Compound & Symmetry & Case & Theory & Result & expt. \\
\hline
rutile germanium oxide & - & uniaxial [001] strain of +1% & GGA-PBEsol & lattice constant a 4.408 Å; lattice constant c 2.912 Å; density 6.141 g/cm³; mean distance to the nearest neighbour 1.892 Å; shortest distance from Ge to its first shell of neighbours 1.892 Å; longest distance from Ge to its first shell of neighbours 1.909 Å & unstrained GeO2 (argutite, P42/mnm): density = 6.28 g/cm³ (from X-ray cell); unstrained GeO2 (rutile, P42/mnm): a = 4.39, c = 2.86 Å \\
C54 TiSi2 & Fddd & +1% biaxial strain in the (001) plane & GGA-PBE & lattice constant a 4.860 Å; lattice constant b 8.360 Å; lattice constant c 8.547 Å; density 3.980 g/cm³; mean distance to the nearest neighbour 2.548 Å; shortest distance from Si to its first shell of neighbours 2.540 Å & TiSi2 (Fddd): a = 4.8, b = 8.27, c = 8.55 Å (quoted from Rosenkranz and Frommeyer, on the paper's own axes); unstrained TiSi2 (Fddd): density = 4.1 g/cm³ \\
Ni3Sb4O6F6 & I-43m & - & PBE+U & lattice constant a 8.196 Å & a = 8.078 Å \\
Pt2GeSi & Pmma & +1.5% biaxial strain in the (001) plane & GGA-PBE & lattice constant a 5.047 Å; lattice constant b 5.053 Å; lattice constant c 5.000 Å; density 12.78 g/cm³; mean distance to the nearest neighbour 2.481 Å; shortest distance from Ge to its first shell of neighbours 2.478 Å & - \\
GeSb2Se2Te2 & R3m & - & rVV10 & lattice constant a 4.223 Å; lattice constant c 40.73 Å; density 5.774 g/cm³; mean distance to the nearest neighbour 2.935 Å & - \\
Mg6O5S & P2/m & uniaxial [010] strain of -0.75% & GGA-PBEsol & lattice constant a 5.433 Å; lattice constant b 3.081 Å; lattice constant c 7.623 Å; density 3.357 g/cm³; mean distance to the nearest neighbour 2.127 Å; shortest distance from Mg to its first shell of neighbours 2.073 Å & - \\
TaSbO5 & I4mm & - & GGA-PBEsol & lattice constant a 5.298 Å; lattice constant c 9.260 Å; density 4.890 g/cm³; mean distance to the nearest neighbour 1.902 Å; shortest distance from O to its first shell of neighbours 1.856 Å; longest distance from O to its first shell of neighbours 1.926 Å & - \\
TaNbO5 & P2/m & +0.5% biaxial strain parallel to (100) & r²SCAN & lattice constant a 6.197 Å; lattice constant b 3.806 Å; lattice constant c 7.377 Å; density 6.753 g/cm³; mean distance to the nearest neighbour 1.957 Å; shortest distance from O to its first shell of neighbours 1.922 Å & - \\
PbHgSeTe & R3m & under an applied pressure of 0.5 GPa & r²SCAN & lattice constant a 4.370 Å; lattice constant c 20.91 Å; density 8.847 g/cm³; mean distance to the nearest neighbour 2.975 Å; shortest distance from Hg to its first shell of neighbours 2.956 Å; longest distance from Hg to its first shell of neighbours 3.050 Å & - \\
Si4CSn3 & Pm & uniaxial [100] strain of +2.4% & r²SCAN & lattice constant a 5.784 Å; lattice constant b 3.848 Å; lattice constant c 7.973 Å; density 4.496 g/cm³; mean distance to the nearest neighbour 2.247 Å; shortest distance from Si to its first shell of neighbours 1.912 Å & - \\
CdInAlO4 & R3m & - & GGA-PBE & lattice constant a 3.362 Å; lattice constant c 27.27 Å; density 5.940 g/cm³; mean distance to the nearest neighbour 2.018 Å; shortest distance from Cd to its first shell of neighbours 2.179 Å; longest distance from Cd to its first shell of neighbours 2.190 Å & - \\
Sn2Ge2SeTe3 & Cm & uniaxial [001] strain of -0.8% & GGA-PBE & lattice constant a 7.738 Å; lattice constant b 4.321 Å; lattice constant c 14.40 Å; density 5.950 g/cm³; mean distance to the nearest neighbour 2.849 Å; shortest distance from Te to its first shell of neighbours 2.872 Å & - \\
HfZr2Ti3N6 & P3m1 & +1% biaxial strain in the (11-20) plane & GGA-PBE & lattice constant a 3.152 Å; lattice constant c 15.42 Å; density 7.428 g/cm³; mean distance to the nearest neighbour 2.194 Å; shortest distance from Hf to its first shell of neighbours 2.228 Å; longest distance from Hf to its first shell of neighbours 2.244 Å & - \\
Ti2NF2Cl & Pmmm & uniaxial [010] strain of -1% & GGA-PBEsol & lattice constant a 3.033 Å; lattice constant b 3.856 Å; lattice constant c 6.717 Å; density 3.872 g/cm³; mean distance to the nearest neighbour 2.056 Å; shortest distance from F to its first shell of neighbours 1.945 Å & - \\
AlYO3 & P3m1 & under an applied pressure of 6 GPa & GGA-PBEsol & lattice constant a 3.303 Å; lattice constant c 5.883 Å; density 4.896 g/cm³; mean distance to the nearest neighbour 1.971 Å; shortest distance from Y to its first shell of neighbours 2.182 Å; longest distance from Y to its first shell of neighbours 2.233 Å & AlYO3 (orthorhombic perovskite, Pnma) at ambient pressure: density = 5.35 g/cm³ \\
LiRh & P-6m2 & -1% biaxial strain parallel to (0001) & GGA-PBEsol & lattice constant a 2.609 Å; lattice constant c 4.367 Å; density 7.084 g/cm³; mean distance to the nearest neighbour 2.609 Å; shortest distance from Rh to its first shell of neighbours 2.609 Å; longest distance from Rh to its first shell of neighbours 2.653 Å & unstrained LiRh (LiRh type, P-6m2): a = 2.649, c = 4.359 Å \\